Relaxed structures from a DFT study of 3C-SiC (F-43m) with Se on 3.12% of the C sites (1.5×10²¹ cm⁻³); periodic array of neutral dopants, at the undoped r2SCAN lattice

They can include metastable forms, forms that only their symmetry keeps from distorting, and reference structures, such as a clean host or a free molecule. Many lattices were held, and may come from another functional.

A doped cell (31 C, 1 Se and 32 Si atoms), relaxed in r2SCAN on the undoped crystal's lattice:
64
Lattice="8.7134 0 0 0 8.7134 0 0 0 8.7134" pbc="T T T"
Si 4.369 0.004 0.004
Si 2.182 2.191 0.004
Si 6.512 2.201 0.01
Si 4.379 4.334 0.01
Si 8.71 4.345 0.004
Si 6.523 6.531 0.004
Si 8.502 0.212 0.212
Si 2.39 6.323 0.212
C 1.096 1.123 1.123
C 5.442 1.092 1.092
C 3.27 3.264 1.092
C 7.621 3.271 1.092
C 1.083 5.412 1.123
C 5.449 5.443 1.092
C 3.302 7.631 1.123
C 7.59 7.618 1.123
Si 2.182 0.004 2.191
Si 6.512 0.01 2.201
Si 4.357 2.178 2.178
Si 8.704 2.201 2.201
Si 2.188 4.334 2.201
Si 6.535 4.357 2.178
Si 4.379 6.525 2.201
Si 8.71 6.531 2.191
C 3.27 1.092 3.264
C 7.621 1.092 3.271
C 1.089 3.268 3.268
C 5.446 3.268 3.268
C 3.27 5.443 3.271
C 7.621 5.443 3.264
C 1.089 7.624 3.268
C 5.446 7.624 3.268
Si 4.379 0.01 4.334
Si 8.71 0.004 4.345
Si 2.188 2.201 4.334
Si 8.704 4.334 4.334
Si 2.182 6.531 4.345
Si 6.512 6.525 4.334
Si 6.535 2.178 4.357
Si 4.357 4.357 4.357
C 1.083 1.123 5.412
C 5.449 1.092 5.443
C 3.27 3.271 5.443
C 7.621 3.264 5.443
C 1.096 5.412 5.412
C 5.442 5.443 5.443
C 3.302 7.618 5.412
C 7.59 7.631 5.412
Si 2.39 0.212 6.323
Si 8.502 6.323 6.323
Si 6.523 0.004 6.531
Si 4.379 2.201 6.525
Si 8.71 2.191 6.531
Si 2.182 4.345 6.531
Si 6.512 4.334 6.525
Si 4.369 6.531 6.531
C 3.302 1.123 7.631
C 7.59 1.123 7.618
C 1.089 3.268 7.624
C 5.446 3.268 7.624
C 3.302 5.412 7.618
C 7.59 5.412 7.631
Se 1.089 7.624 7.624
C 5.446 7.624 7.624
